Computed values

BiAgSeS (#156) | DFT (LDA) | volume: 25 Å³/atom
Na2CuAs (#63), +1% [001] uniaxial strain | DFT-HSE06 | volume: 21 Å³/atom
Na3LiCl2I2 (#5) | DFT-r2SCAN | volume: 33 Å³/atom
BaAgCu (#187) | DFT-HSE06 | volume: 28 Å³/atom
HfTiLi (#129) | DFT-PBEsol | volume: 19 Å³/atom
HfSnS4 (#156), (0001) biaxial strain, ε = +0.75% | r2SCAN+D3(BJ) | volume: 23 Å³/atom
Mn2As (P4/nmm) | DFT-r2SCAN (remark: doubtful) | volume: 16 Å³/atom; vs lab value: volume 14.86 Å³/atom (diffraction)
TiCd2 (#191) | DFT-r2SCAN | volume: 20 Å³/atom